Calculated properties

defect chalcopyrite zinc indium selenide by HSEsol → calculated VBM–CBM gap 1.89 eV; vs experiment: band gap = 1.82 eV
tetragonal ThOsAl2Si (thorium osmium aluminum silicide) [I4mm] by r²SCAN → density 8.87 g/cc, energy relative to the most stable decomposition products 58 meV per atom, cohesive energy Ec 5.80 eV/atom, N(EF) 0.44 per eV per atom
hexagonal Zr3Ru3As2P [P-62m] by r²SCAN → enthalpy of formation -1.04 eV/atom
rhombohedral KCd4Sb3 (potassium cadmium antimonide) [R-3m] by r²SCAN+rVV10 → net magnetic moment μ 0.00 μB per atom
monoclinic CrOsO4 (chromium osmium oxide) [P2/c] by r²SCAN+U → net magnetic moment μ 0.00 μB per atom
orthorhombic CsCdSbS3 [Ama2] by r²SCAN → enthalpy of formation -0.82 eV/atom
monoclinic LuCd2NbO6 (lutetium cadmium niobium oxide) [P21/c] by HSE → calculated smallest direct band-gap energy Eg,dir 4.17 eV, density 7.79 g/cc, energy relative to the most stable decomposition products 42 meV per atom
tetragonal CsNa2TaSe4 (cesium sodium tantalum selenide) [I-42m] by r²SCAN+rVV10 → net magnetic moment μ 0.00 μB per atom